Computed values

At the GGA-PBE level, NbTaLi2O6 [R-3] (+1% (0001) biaxial strain) shows a cell parameter a of 5.261 Å, a lattice parameter c of 13.76 Å, a crystallographic density Dx of 5.799 g cm⁻³, a ⟨dNN⟩ of 2.007 Å, a minimum first-shell distance around Ta of 2.002 Å and a longest center-to-vertex distance in the Ta coordination polyhedron of 2.002 Å.

At the GGA-PBEsol level, SnHf2Sr3O9 [P-3m1] (+1.6% (0001) biaxial strain) shows a cell parameter a of 5.868 Å, a lattice parameter c of 6.985 Å, a crystallographic density Dx of 7.037 g cm⁻³, a ⟨dNN⟩ of 2.219 Å, a minimum first-shell distance around Hf of 2.054 Å and a longest center-to-vertex distance in the Hf coordination polyhedron of 2.058 Å.

According to PBE+D3(BJ), 1T-tin diselenide [P-3m1] (under 1 GPa) has a cell parameter a of 3.827 Å, a lattice parameter c of 5.871 Å, a crystallographic density Dx of 6.169 g cm⁻³, a ⟨dNN⟩ of 2.724 Å, a minimum first-shell distance around Se of 2.724 Å and a longest center-to-vertex distance in the Se coordination polyhedron of 2.724 Å. When SnSe2 (P-3m1) at ambient pressure is measured, a = 3.807, c = 6.128 Å (diffraction). When SnSe2 (trigonal, P-3m1) at ambient pressure is measured, the density is 6.01 g/cm³.

According to GGA-PBEsol, V2Nb3N5 [R-3m] (under 4 GPa) has a cell parameter a of 3.007 Å, a lattice parameter c of 36.73 Å, a crystallographic density Dx of 7.804 g cm⁻³, a ⟨dNN⟩ of 2.105 Å, a minimum first-shell distance around Nb of 2.165 Å and a longest center-to-vertex distance in the Nb coordination polyhedron of 2.169 Å.